Computed values

With DFT (r2SCAN), we obtain for Bi2CaO4 [C2/m, #12] a static dielectric constant of 26.1.
With DFT (r2SCAN), we obtain for CaO3 [Aea2, #41] a static dielectric constant of 8.8.
With DFT (PBEsol), we obtain for CsKLi2S2 [P4mm, #99] a static dielectric constant of 8.6.
With DFT (r2SCAN), we obtain for In2O4Sr [Pnma, #62] (-1.2% uniaxial strain along [001]) a static dielectric constant of 13.3. In experiments on unstrained In2O4Sr (Pnma), the static permittivity is 11.2 (polycrystal, infrared reflectivity).
With DFT (r2SCAN), we obtain for post-perovskite MgGeO3 [Cmcm] a static dielectric constant of 20.5. Experimentally, MgGeO3 (Pbca) has a static permittivity of 6.8 (polycrystal, microwave dielectric measurement).
With DFT (r2SCAN), we obtain for F6GaPbTl [P3, #143] a static dielectric constant of 21.5.
With DFT (r2SCAN), we obtain for AlHKSb [R3m, #160] (-1% biaxial strain in the (0001) plane) a static dielectric constant of 8.9.
With DFT (PBEsol), we obtain for ScCuOTe [P4/nmm] (remark: doubtful) a static dielectric constant of 28.4.
With DFT (PBEsol), we obtain for Ca2Ga4O7S [R3m, #160] a static dielectric constant of 20.8.
With DFT (PBEsol), we obtain for S2SeY2 [Immm, #71] a static dielectric constant of 14.5.
Calculations on La2Hf2O7 [Fd-3m] (on the lattice of Lu2Hf2O7) with r2SCAN+D3(BJ) yield a static dielectric constant of 17.3. Experimentally, La2Hf2O7 (pyrochlore, Fd-3m) has a static permittivity of 22 (298 K, approximate, 25 nm epitaxial film on Si(001), high frequency, C-V accumulation capacitance).
Calculations on Li8Po3Te [Pm-3m, #221] with DFT (PBEsol) yield a static dielectric constant of 9.1.
Calculations on ClCsCuI [Cmcm, #63] with DFT (PBEsol) yield a static dielectric constant of 6.9.
With DFT (r2SCAN), we obtain for CdMgS4Zn2 [Cm, #8] (+2.4% biaxial strain in the (001) plane, other dimensions held) a static dielectric constant of 8.8.
With r2SCAN+D3(BJ), we obtain for Be4Si3CN8 [C2] a static dielectric constant of 8.5.
Calculations on CsRbTe [P4/nmm] (-3% biaxial strain in the (001) plane) with DFT (r2SCAN) yield a static dielectric constant of 5.5.
With DFT (PBEsol), we obtain for Bi2Ca2O7 [P-1, #2] (remark: doubtful) a static dielectric constant of 14.9.
With DFT (r2SCAN), we obtain for Ba2FN [R-3m, #166] (at 2 GPa) (remark: doubtful) a static dielectric constant of 92.0.
With DFT (r2SCAN), we obtain for HfO3Sn [R3m, #160] (-3% biaxial strain in the (0001) plane) a static dielectric constant of 22.1.
Calculations on Cd2AsP3 [C2] with DFT (PBEsol) (remark: doubtful) yield a static dielectric constant of 16.6.
With DFT (r2SCAN), we obtain for BaCl4F2Si [I4/mmm, #139] a static dielectric constant of 6.8.
Calculations on CN4Zr2 [P-3m1, #164] with DFT (PBEsol) yield a static dielectric constant of 18.6.
With DFT (PBEsol), we obtain for NOSb [Cc, #9] a static dielectric constant of 8.1.
With DFT (r2SCAN), we obtain for GeRb2Se4Zn [I-42m, #121] (-3% biaxial strain in the (100) plane) a static dielectric constant of 7.8.
Calculations on Al6BInN8 [P3m1, #156] with DFT (PBEsol) (remark: doubtful) yield a static dielectric constant of 12.6.
Calculations on Mg3SSe2Te3Zn3 [Pm, #6] with DFT (PBEsol) (remark: doubtful) yield a static dielectric constant of 9.5.
With DFT (PBEsol), we obtain for Sr2ZnO2Br2 [C2/m] a static dielectric constant of 11.7.
With DFT (PBEsol), we obtain for Al2BrCuS3 [Cm, #8] a static dielectric constant of 7.6.
With r2SCAN+D3(BJ), we obtain for ZrTiPt2Si2 [P-4m2] (-1.6% biaxial strain in the (100) plane) a static dielectric constant of 20.0.
Calculations on Au2Rb2SSe [Amm2, #38] with r2SCAN+D3(BJ) yield a static dielectric constant of 7.5.
With DFT (r2SCAN), we obtain for geikielite (MgTiO3) [R-3] (-2.4% uniaxial strain along [1-100]) a static dielectric constant of 17.5. In the lab, unstrained MgTiO3 (R-3) shows a static permittivity of 16 (microwave circulator material).
Calculations on AuBrRb2 [R-3m, #166] with DFT (PBEsol) yield a static dielectric constant of 5.9.